We ran r2SCAN meta-GGA on Ba2ZnSn [Fm-3m] and found that its length of lattice vector a is 8.374 angstrom, its crystallographic density Dx is 5.189 g cm⁻³ and its avg. NN distance rNN is 3.626 angstrom. When Cr3Si-type Mo3Al is calculated with DFT (PBEsol), the length of lattice vector a is 4.920 angstrom, the crystallographic density Dx is 8.780 g cm⁻³ and the avg. NN distance rNN is 2.533 angstrom. As measured, it has a = 4.95 Å (A15) and a density of 8.2 g/cm³. We ran HSE06 hybrid DFT on potassium metatantalate (KTaO3) [Pm-3m, cubic] and found that its length of lattice vector a is 3.988 angstrom, its crystallographic density Dx is 7.018 g cm⁻³, its avg. NN distance rNN is 2.159 angstrom and its mean K–neighbor distance (12 nearest neighbors) is 2.820 angstrom. Experiment gives it a = 3.989 Å (cubic perovskite) and a density of 7.015 g/cm³ (cubic, single crystal). When Ga5Al2P3Sb4 [R3m, rhombohedral] (at 1.5 GPa) is calculated with r2SCAN meta-GGA, the length of lattice vector a is 4.110 angstrom, the lattice parameter c is 70.57 angstrom, the crystallographic density Dx is 4.740 g cm⁻³, the avg. NN distance rNN is 2.463 angstrom, the shortest Al–X distance (X in the first shell) is 2.353 angstrom and the maximum first-shell bond length around aluminum is 2.580 angstrom. We ran r2SCAN meta-GGA on Sr2Mg2Au2Si3Ge [C2] and found that its length of lattice vector a is 6.154 angstrom, its unit-cell parameter b is 10.96 angstrom, its lattice parameter c is 6.155 angstrom, its crystallographic density Dx is 6.196 g cm⁻³, its avg. NN distance rNN is 2.669 angstrom and its conventional-cell β is 90.69 °. When Ru2AgCu3 [Amm2, orthorhombic] (at 6 GPa) is calculated with r2SCAN meta-GGA, the length of lattice vector a is 4.409 angstrom, the unit-cell parameter b is 2.499 angstrom, the lattice parameter c is 14.15 angstrom, the crystallographic density Dx is 10.66 g cm⁻³, the avg. NN distance rNN is 2.499 angstrom and the shortest Ru–X distance (X in the first shell) is 2.499 angstrom. We ran r2SCAN meta-GGA on chalcopyrite copper aluminium disulphide [I-42d, tetragonal] (+2% uniaxial strain along [001]) and found that its length of lattice vector a is 5.254 angstrom, its lattice parameter c is 10.69 angstrom, its crystallographic density Dx is 3.482 g cm⁻³, its avg. NN distance rNN is 2.278 angstrom, its shortest Cu–X distance (X in the first shell) is 2.308 angstrom and its maximum first-shell bond length around copper is 2.308 angstrom. In experiments on unstrained CuAlS2 (I-42d), a = 5.323 Å. In experiments on unstrained CuAlS2 (chalcopyrite, I-42d), the density is 3.47 g/cm³. We ran r2SCAN meta-GGA on MgCu2SiSe4 [Pmn21] and found that its length of lattice vector a is 7.955 angstrom, its unit-cell parameter b is 6.782 angstrom, its lattice parameter c is 6.514 angstrom, its crystallographic density Dx is 4.681 g cm⁻³, its avg. NN distance rNN is 2.357 angstrom and its shortest Si–X distance (X in the first shell) is 2.295 angstrom. As measured, MgCu2SiSe4 (Pmn21) has a = 7.953, b = 6.797, c = 6.507 Å (single crystal, 293 K, single-crystal X-ray diffraction, on the paper's own axes) and a density of 4.676 g/cm³ (orthorhombic, single crystal, calculated from X-ray cell).